First-principles data

- Ba<sub>3</sub>Si<sub>2</sub>B<sub>6</sub>O<sub>16</sub> in P-1, no. 2: r2SCAN ρ 4.22 g/cm3, energy above the lowest-energy combination of other phases -22 meV/atom, E<sub>coh</sub> per atom 6.60 eV atom⁻¹
- C40 tantalum disilicide (10-10): r2SCAN surface energy 2.40 J/m²
- Mg-In compound Mg<sub>5</sub>In<sub>3</sub> in Cmmm, no. 65, spin-orbit: if heavy: r2SCAN lowest principal resistivity ρ<sub>min</sub> at room temperature (phonon scattering only) 8.05 μΩ·cm, ρ<sub>max</sub>/ρ<sub>min</sub> over crystal directions 1.14, r2SCAN Ziman electron-phonon resistivity at 77 K, SOC-corrected where applicable 1.61 μΩ·cm, phonon-limited TCR at room temperature (r2SCAN, including any SOC correction) 0.352 % per K, Drude relaxation time at room temperature (r2SCAN, with any spin-orbit correction) 10.2 fs, ω<sub>p</sub> (r2SCAN + SOC correction, if any) 7.51 eV
- ZnBe<sub>3</sub>Te<sub>4</sub> (zinc beryllium telluride) in P-43m, no. 215, temperature: 300: HSE06 lattice thermal conductivity along the c axis at room temperature (BTE, HSE06) 25.66 W/mK
- chalcopyrite CuGaSe2 in I-42d: r2SCAN calculated Kane energy E<sub>P</sub> of the lowest direct interband transition 2.17 eV
- FeZn7 in Fm-3m: r2SCAN+DMFT at 600 K with a fixed double counting (remark: with mostly assumed scattering) κ<sub>e</sub>(600 K) from paramagnetic DMFT 24.7 W/mK
- KCuHfSe3 in Cmcm: r2SCAN volume per atom 24.0 Å3/atom
- Sc2CoIn8 in P4/mmm, (113) surface, no spin: r2SCAN WF 4.20 eV
- V2OF5 in P1: Boltzmann equation in r2SCAN r2SCAN BTE coherent share of κ<sub>lat</sub> at room temperature 6.41 %, mean ratio of phonon line width to phonon frequency at room temperature (DFT-BTE, r2SCAN) 2.22 %
- Tc<sub>2</sub>Si (technetium silicide) in Pnma, no. 62, spin-orbit: if heavy: anisotropic Eliashberg theory in r2SCAN anisotropic Migdal–Eliashberg critical temperature T<sub>c</sub> (r²SCAN, SOC-corrected where applicable) 7.2 K
- Fe2TiSi in Fm-3m, (110) surface, no spin: r2SCAN+rVV10 WF 4.51 eV
- CuZn<sub>3</sub>InS<sub>5</sub> (copper zinc indium sulfide) in C222<sub>1</sub>, no. 20: r2SCAN+rVV10 ρ 4.45 g/cm3, energy above the lowest-energy combination of other phases 4 meV/atom, E<sub>coh</sub> per atom 3.55 eV atom⁻¹
- Li-Zn-Sn compound Li<sub>3</sub>Zn<sub>2</sub>Sn<sub>4</sub> in P6<sub>3</sub>/mmc, no. 194: r2SCAN volume per atom 21.6 Å3/atom [observed: volume = 21.82 Å³/atom (293 K, diffraction)]
- Sr<sub>2</sub>GeO<sub>4</sub> (strontium orthogermanate) in P2<sub>1</sub>/c, no. 14: r2SCAN calculated minimum direct band gap 4.50 eV
- Nd-Hg compound Nd<sub>2</sub>Hg<sub>5</sub> in Ibam, no. 72: r2SCAN (remark: 4f levels left out) calculated band gap 0.00 eV
- CaIn<sub>2</sub>P<sub>2</sub> (calcium indium phosphide) in P6<sub>3</sub>/mmc, no. 194: HSE06 minimum vertical separation between the two lowest conduction bands near the CBM (HSE06, up to 5 eV) 0.12 eV